rigid-ion Morse (force field) run on magnesium orthogermanate (Mg2GeO4) (P-3m1), +1% biaxial strain in the (0001) plane finished: cell volume per atom = 11.6 Å³/atom; vs expt.: unstrained Mg2GeO4 (Fd-3m): volume 10.01 Å³/atom (diffraction)
PBE run on Ti2HfZrO8 (P-1), -1% biaxial strain in the (001) plane finished: maximum first-shell Ti–neighbour separation r_max = 2.020 Å, perpendicular strain ε⊥ along the (001) normal = 0.755 %